Simulation summary

compound	space group	functional	remark	result	experimental value
tetragonal AuPt2LaSi	P4/nmm, #129	HSE06 hybrid DFT	-	calculated band gap 0.00 eV	-
monoclinic HgCuCsS2	P2/c, #13	r²SCAN+rVV10	-	energy above hull 47 meV/atom; cohesive energy 3.02 eV/atom; density 5.78 g/cm³; formation energy with spin-orbit coupling -0.659 eV/atom	-
tetragonal ordered In0.5Al0.5P	I-42d, #122	r2SCAN meta-GGA	-	mean electron effective mass 0.37 m_e	-
CsScP2Se3S4	C2	HSE06 hybrid DFT	-	calculated least direct gap 2.64 eV; calculated band gap with spin-orbit coupling 2.62 eV	-
monoclinic AuPdMn	Cm, #8	r2SCAN meta-GGA	-	mean Bader charge (Mn) 0.96 e; mean Bader charge (Pd) -0.39 e; mean Bader charge (Au) -0.57 e	-
monoclinic InMgSr	C2/m, #12	r2SCAN meta-GGA	-	quadrupole coupling size (Mg) 2.87 MHz; highest NQR line (Mg) 0.856 MHz; field gradient Vzz (In) 6.35 ×10²¹ V/m²; field gradient's asymmetry (In) 0.98; quadrupole coupling size (In) 118 MHz; highest NQR line (In) 18.1 MHz	-
RuRh3Al4	Pmmm	r2SCAN meta-GGA	-	colour CIELAB (L*) 74; colour CIELAB (a*) 0.00; colour CIELAB (b*) 2; colour CIELAB (C*) 2	-
Cs3Sb2I9	P-3m1	r²SCAN+rVV10	-	volume 45.1 Å³/atom	volume = 45.73 Å³/atom (diffraction)
Ba3Ag2Si2	C2/m	r2SCAN meta-GGA	metallic, and in good metals electrons carry most of the heat	bulk over shear modulus 2.21; longitudinal sound speed 3.17 km/s; transverse sound speed 1.69 km/s; mean sound speed 1.88 km/s; Debye temperature 178 K; minimum lattice thermal conductivity 0.37 W/(m K)	-
orthorhombic Cu3Ni2Ba	Cmcm, #63	r2SCAN meta-GGA	-	formation energy 0.01 eV/atom	-
monoclinic Ir2FeGe4	C2/m, #12	r2SCAN meta-GGA	-	states at Fermi level with spin-orbit coupling 0.31 per eV per atom	-
monoclinic TlS2AtO8	C2/m, #12	r2SCAN meta-GGA	-	distance to the next valence band 0.29 eV	-
monoclinic Ni4TiHf2As4	Pm, #6	r2SCAN meta-GGA	-	plasma frequency 1.10 eV; rms Fermi velocity 2.05 ×10⁵ m/s; resistivity times mean free path 90.3 ×10⁻¹⁶ Ω m²; lowest plasma frequency 0.89 eV; highest plasma frequency 1.21 eV; resistivity times mean free path along best axis 70.0 ×10⁻¹⁶ Ω m²	-
monoclinic Ti2CsCl7	P21/m, #11	r²SCAN+U+rVV10	-	gap slope with pressure -43.0 meV/GPa; calculated gap slope with log volume 0.73 eV; calculated least direct gap slope with log volume 0.63 eV; log moment slope with log volume 0.07; hydrostatic bulk modulus 17.1 GPa	-
La2Zn3Sn	Fmmm	r2SCAN meta-GGA	-	net magnetic moment 0.14 μB/atom	-
orthorhombic HfPuO3	Pnma, #62	r²SCAN+U	-	electrons per atom (filled shells, O 2p) 4.8; band centre from the valence band top (filled shells, O 2p) -6.21 eV	-